Calculated properties

[DFT (r2SCAN)] monoclinic ordered CuAl₀.₅Ga₀.₅O₂ [P2/m]: V/N = 10.4 Å³ per atom
[DFT (PBEsol)] Ti3NiPt3Bi4 [Cm]: V/N = 21.7 Å³ per atom
[r²SCAN+SOC] TiMoAl2 [Imm2]: V/N = 15.5 Å³ per atom
[DFT (r2SCAN)] tetragonal Ba₃PdO₄ [I4/mmm]: V/N = 18.1 Å³ per atom
[r²SCAN+D3(BJ)-ATM] orthorhombic InTaO₄ [Cmmm]: V/N = 12.3 Å³ per atom; vs expt.: InTaO4 (P2/c): volume = 11.98 Å³/atom (diffraction)
[MACE-MPA-0 (machine-learned potential)] TiAlIr2Co4 [Pmm2]: V/N = 12.6 Å³ per atom
[DFT (r2SCAN)] trigonal PbMn₂Cl₆ [P3̄1m]: V/N = 25.7 Å³ per atom
[DFT (r2SCAN)] orthorhombic Hf₂PdSi₂ [Immm]: V/N = 16.5 Å³ per atom
[MS1] W3Mo3Al2 [Pmm2]: V/N = 15.1 Å³ per atom
[DFT (PBEsol)] orthorhombic Mg₄La₂IrRh [Amm2]: V/N = 22.3 Å³ per atom
[PET-OMat-S (machine-learned potential)] hexagonal BaPt [P6₃/mmc]: V/N = 31.6 Å³ per atom; vs expt.: volume = 30.01 Å³/atom (293 K, diffraction)
[MACE-MPA-0 (machine-learned potential)] orthorhombic La₂Cu₂O₅ [Pbam]: V/N = 12.6 Å³ per atom; vs expt.: volume = 12.53 Å³/atom (diffraction)